[GGA-PBEsol] fcc iridium: density of states within about 0.4 eV of the Fermi level = 0.935 states/eV per atom
[GGA-PBE] Mg2SSe (P-4m2), neutral S-on-Se antisite, 32-atom cell: computed widest gap near the Fermi level = 2.741 eV, computed gap between filled and empty levels = 2.741 eV
[GGA-PBE] ZrO2, (100) film, about 8 Å thick: electron affinity = 3.57 eV
[GGA-PBEsol] VTiSi4 (Amm2), (0 1 0) surface, 7.0 Å film: work function = 4.59 eV
[revTPSS] In3AsSb2 (P-3m1), Ge substituting for As, 1 in 4 (remark: doubtful): density of states within about 0.4 eV of the Fermi level = 0.496 states/eV per atom
[r2SCAN+rVV10] zinc-blende gallium phosphide, (1 1 0) surface, 7.8 Å film: ionization potential = 5.61 eV [observed: ionisation energy = 6.01 eV ((110) face)]
[DFT-LDA] Pd3Pt2NiSi3 (Amm2): density of states within about 0.4 eV of the Fermi level = 0.224 states/eV per atom
[GGA-PBE] rock-salt titanium carbide, (0 0 1) surface, 6.5 Å film: density of states within about 0.2 eV of the Fermi level = 0.190 states/eV per atom